Computed values

orthorhombic CdIn2GeN4 (space group Pmn21, No. 31); r2SCAN+rVV10; volume: 14 Å³ per atom
orthorhombic P4Se3 (space group Pnma, No. 62); r2SCAN+D4; volume: 27 Å³ per atom
RbLaS2 (space group R-3m); r2SCAN; volume: 31 Å³ per atom [measured: volume 30.54 Å³/atom (293 K, diffraction)]
tetragonal CuBe2GaSe4 (space group I-42m, No. 121); HSE06; volume: 19 Å³ per atom
monoclinic Ta2Te3 (space group C2/m, No. 12); r2SCAN+D4; volume: 27 Å³ per atom [measured: volume 25.83 Å³/atom (diffraction)]
scheelite-type BaWO4; r2SCAN+rVV10; volume: 17 Å³ per atom
triclinic SrWN3 (space group P1, No. 1); HSE06+D3; volume: 14 Å³ per atom
tetragonal Li3PdH2 (space group P4/mmm, No. 123); r2SCAN; volume: 12 Å³ per atom
tetragonal Gd2Ni2O5 (space group P4/mmm, No. 123); r2SCAN; volume: 11 Å³ per atom
hexagonal LuBeGe (space group P-6m2, No. 187); r2SCAN+rVV10; volume: 17 Å³ per atom
orthorhombic Zr3Cu4Ga4 (space group Immm, No. 71); r2SCAN; volume: 16 Å³ per atom
NiAs-type TiSb; LDA; volume: 21 Å³ per atom [measured: volume 22.91 Å³/atom (diffraction)]
trigonal Mn2In2Ge (space group P-3m1, No. 164); r2SCAN; volume: 19 Å³ per atom
InCr(BO3)2 (space group R-3); r2SCAN+U+rVV10; volume: 9 Å³ per atom
orthorhombic BaInSb (space group Pnma, No. 62); r2SCAN+rVV10; volume: 36 Å³ per atom
tetragonal NaYMo2O8 (space group I-4, No. 82); r2SCAN+rVV10; volume: 12 Å³ per atom
hexagonal Sc2SbTe (space group P63/mmc, No. 194); r2SCAN+rVV10; volume: 25 Å³ per atom
orthorhombic Sr3GaGe3 (space group Imm2, No. 44); r2SCAN; volume: 27 Å³ per atom
orthorhombic Cu2ZnSiTe2S2 (space group Fmm2, No. 42); HSE06; volume: 22 Å³ per atom
hexagonal DyPtSn (space group P-62m, No. 189); r2SCAN; volume: 21 Å³ per atom
Ca2Nb2O7 (space group Fd-3m); r2SCAN; volume: 13 Å³ per atom [measured: volume 12.56 Å³/atom (diffraction)]
ZrTa2N (space group P4/nmm); r2SCAN; volume: 15 Å³ per atom
orthorhombic CdGaAsS (space group Pca21, No. 29); HSE06+D3; volume: 23 Å³ per atom
AuSbAs (space group P213); r2SCAN+rVV10; volume: 22 Å³ per atom
orthorhombic LuAlO3; r2SCAN; volume: 10 Å³ per atom
rhombohedral Rh3Zn4 (space group R-3, No. 148); r2SCAN; volume: 13 Å³ per atom
tetragonal RbPb2Sn2 (space group I4/mmm, No. 139); r2SCAN+rVV10; volume: 35 Å³ per atom
monoclinic Pb2O(SO4) (space group C2/m, No. 12); r2SCAN0; volume: 16 Å³ per atom [measured: volume 15.61 Å³/atom (diffraction)]
ScNiP (space group Pnma); r2SCAN; volume: 14 Å³ per atom
orthorhombic CdSnSbP (space group I212121, No. 24); r2SCAN+rVV10; volume: 29 Å³ per atom
ZnIn2Se2S2 (space group P-42m); r2SCAN+rVV10; volume: 25 Å³ per atom
monoclinic Y2ScTe4 (space group C2/m, No. 12); r2SCAN; volume: 32 Å³ per atom